Computed values

We ran r2SCAN on a (010)-oriented Pd4Au3Sn2 surface (#12) (4.1 Å thick) and found that its mean nearest-neighbour (NN) spacing is 2.719 angstrom, its z_max − z_min of the slab's atomic positions is 2.179 angstrom and its closest atom–atom distance is 2.679 angstrom.
We ran HSE06 on Mg6InAl (#123) and found that its N(E) within ~0.4 eV of EF is 0.374 states/eV per atom.
When InGa7TeSe7 (#156) is calculated with N12, the computed largest Eg near the Fermi energy is 0.526 eV and the computed energy gap between occupied and unoccupied states is 0.526 eV.
When the (11-20) surface of Cu3Sn (P63/mmc) (13.7 Å film) is calculated with LDA, the N(E) within ~0.2 eV of EF is 0.328 states/eV per atom.
We ran r²SCAN+SOC on a neutral zirconium monovacancy (8-fold site) in Ni2Zr3Ge4 (#12) (supercell of 27 atoms) and found that its N(E) within ~0.4 eV of EF is 0.485 states/eV per atom.
When the (100) surface of SrBe2PAs (I4mm) (7.4 Å film) is calculated with LDA (remark: doubtful: the cells may differ in a second way, such as a distortion that only some of them made, so their differences needn't come from the stated change), the EA is 3.83 eV.
When a (11-20)-oriented YTlGeBr6 surface (#149) (7.2 Å thick) is calculated with PBEsol, the EA is 3.35 eV.
We ran SevenNet-0 (machine-learned potential) on a (10-11)-oriented Pd3Sn4 surface (#166) (7.3 Å thick) and found that its surface energy γ is 0.44 J/m2.
We ran PET-OMat-S (machine-learned potential) on Sb substituting for Se (site 5 of 6) in Rb2ZnP2Se6 (P-1) (1 in 24) and found that its substitution energy E_sub is 1.53 eV.
We ran BEEF-vdW on a (100)-oriented Pd8Al2Sb surface (#12) (19.8 Å thick) (remark: doubtful: it includes the strain energy of another functional's geometry) and found that its surface energy γ is 1.52 J/m2.
We ran rVV10 on a neutral zirconium-on-palladium antisite defect in LiZrPdIn (#216) (supercell of 32 atoms) (remark: doubtful: the moment doesn't fit the electron count, so bands are partly filled on this k-mesh) and found that its net spin magnetization integrated over the cell is 3.481 μB and its maximum spin magnetic moment on a single atom is 0.695 μB.
We ran HSE06 on a (0001)-cut slab of Pd3Cu (with a thickness of about 9 Å) and found that its computed Eg is 0.00 eV.
When a 2D slab of Ga4Se3S (#12) (3 monolayers) is calculated with LDA, the harmonic mean of the directional hole effective masses is 2.776 m₀.
When Cu substituting for Ni in MgNiSi (P4/nmm) (1 in 8) is calculated with SevenNet-0 (machine-learned potential), the substitution energy E_sub is 0.84 eV.
When a hafnium-for-tantalum substitution in TaVMo6 (#123) (on 1 of 4 sublattice sites) is calculated with r2SCAN, the substitution energy E_sub is 0.45 eV.
Measurements on YTiO3 (Pnma) find an ordered moment of 0.753 μB (for Ti, 2 K, neutron powder diffraction). We ran HISS on perovskite YTiO3 (Pnma) and found that its computed energy gap between occupied and unoccupied states is 3.497 eV and its maximum spin magnetic moment on a single atom is 0.759 μB.